In experiments on unstrained GeZrO4 (I41/a), the volume is 10.41 Å³/atom (diffraction). GeZrO4 (P21/m) (+2% uniaxial strain along [010]) was studied in DFT (PBE), where its volume equals 12.2 Å³ per atom.
In4NPAs2 (R3m) was studied in DFT (PBE), where its volume equals 25.2 Å³ per atom.
When ZrN (Fm-3m) is measured, the volume is 11.99 Å³/atom (diffraction). Within PET-OMAD-S (machine-learned potential), zirconium nitride (ZrN) (P63/mmc) (P63/mmc before relaxation) is found to have a volume of 11.7 Å³ per atom.
Measurements on TlCl (Pm-3m) find a volume of 29.68 Å³/atom (diffraction). thallium chloride (TlCl) (Fm-3m) was studied in PET-OMAD-S (machine-learned potential), where its volume equals 31.7 Å³ per atom.
Within DFT (PBEsol), ordered Cs0.5K0.5 (Pm-3m) is found to have a volume of 88.5 Å³ per atom.
Within MACE-MPA-0 (machine-learned potential), ordered Hf0.5Zr0.5O2 (Pc) (uniaxial strain ε = -2% along [010]) is found to have a volume of 11.4 Å³ per atom.
In the lab, unstrained ZrO2 (Pca21) shows a volume of 11.28 Å³/atom (diffraction). Within r2SCAN meta-GGA, polar orthorhombic zirconia (+0.5% (001) biaxial strain) is found to have a volume of 11.5 Å³ per atom.
NiPt (Pm-3m) was studied in DFT (PBEsol), where its volume equals 12.7 Å³ per atom.